## wakefieldite (yttrium orthovanadate)
GW (G0W0@r2SCAN) results
calculated band gap: 5.20 eV
experiment: band gap = 3.8 eV (zircon, single crystal, optical absorption and reflectance)

## CrRh2S4 (P4_122)
HSE06 hybrid DFT results
calculated band gap: 0.18 eV

## Ag3Mg2P5O16 (P2/c)
r2SCAN meta-GGA results
calculated band gap: 3.09 eV

## Na2GeOsO6 (P1)
HSE06 hybrid DFT results
calculated band gap: 1.78 eV

## MgZn(SO4)2 (P2_1/c)
GW (G0W0@r2SCAN) results
calculated band gap: 8.40 eV

## C6H6AgClO4 (Cmcm)
HSE06 hybrid DFT results
calculated band gap: 4.30 eV

## TlNi(SO4)2 (C2/m)
HSE06 hybrid DFT results
calculated band gap: 0.54 eV

## K2SrCd2S4 (C2/m)
HSE06 hybrid DFT results
calculated band gap: 2.62 eV

## RbLi2NbS4 (I-42m)
r2SCAN+rVV10 results
calculated band gap: 2.43 eV

## HP-rubidium triborate
HSE06 hybrid DFT results
calculated band gap: 7.61 eV

## TiSnSe2 (P63/mmc)
r2SCAN meta-GGA results
calculated band gap: 0.00 eV

## LiTcBr6 (C2/m)
HSE06 hybrid DFT results
calculated band gap: 0.00 eV